DFT results

When Li3Sb (P63/mmc) is measured, the volume is 19.88 Å³/atom (diffraction). Li$_{3}$Sb (trilithium antimonide) [P6$_{3}$/mmc] was studied in PET-OMat-S (machine-learned potential), where its volume equals 19.8 Å³/atom.
Within DFT (r2SCAN), Zr substituting for Ca (ZrCa) in C15 CaAl$_{2}$ (x_Zr = 6.25%) is found to have a DOS within ~0.4 eV of E$_{F}$ of 0.439 states/eV per atom.
Within BLYP, Pb$_{4}$SnS$_{2}$Te$_{3}$ [R$\bar{3}$m] is found to have an electron effective mass of 0.17 mₑ.
The (0 0 1) facet of Hf$_{2}$ZrC$_{3}$ [Immm] (9.8 Å thick layer) was studied in DFT-PBE (remark: doubtful: it includes the strain energy of another functional's geometry), where its surface formation energy equals 3.67 J m⁻².
Within PET-OMAD-S+D3(BJ) (machine-learned potential), a free-standing 2D crystal of 3R-molybdenum(IV) sulfide (1L) is found to have a cleaving energy of 0.88 J m⁻².
Within DFT (r2SCAN), the (11$\bar{2}$0) facet of BeCdHgSe$_{3}$ [P3m1] (8.1 Å thick layer) is found to have a VBM depth below vacuum of 5.93 eV.
Mg3NP [Pnma] was studied in DFT-PBE, where its static ε$_{r}$ equals 27.8.
The (0 1 0) facet of Ta$_{2}$AsP [Imm2] (5.1 Å thick layer) was studied in DFT-PBEsol, where its average nearest-neighbor distance ⟨d$_{NN}$⟩ equals 2.506 Å, its slab thickness d between the centres of the outermost atoms equals 3.381 Å and its min. internuclear distance equals 2.446 Å.
Within PBE+D3(BJ), a free-standing 2D crystal of TaTiS$_{2}$Se$_{2}$ [C2/m] (1L) is found to have a cleaving energy of 0.55 J m⁻².
The (10$\bar{1}$0) facet of MgZnO$_{2}$ [R$\bar{3}$m] (4.4 Å thick layer) was studied in HSE06@PBE, where its VBM depth below vacuum equals 5.60 eV.
Within PET-OMat-S (machine-learned potential), AlInO$_{3}$ [R3c] is found to have a volume of 10.5 Å³/atom.
Within DFT-PBE, WTi$_{4}$C$_{5}$ [R$\bar{3}$m] is found to have an a-axis length of 3.065 Å and a c-axis length of 37.73 Å.
Within DFT-PBE, VTaS$_{4}$ [Cmmm] is found to have a DOS within ~0.4 eV of E$_{F}$ of 0.611 states/eV per atom, a spin polarization ratio near the Fermi energy of 21.70 % and a maximum atom-resolved spin moment of 0.686 Bohr magnetons.
Ga substituting for Cr in a sheet of GeCrTe3 (1 in 6) was studied in DFT-PBEsol, where its a-axis length equals 6.816 Å, its thickness between the outermost atoms equals 3.489 Å, its average distance from the dopant site to its 6 nearest neighbors equals 2.828 Å and its per-atom area change ΔA/A$_{0}$ equals 0.497 %.
TiRu2GeO8 [Immm] was studied in DFT-PBE, where its net magnetic moment μ equals 0.17 μB per atom.
SnGeSi4O12 [C2] was studied in DFT-PBE, where its volume equals 14.2 Å³/atom.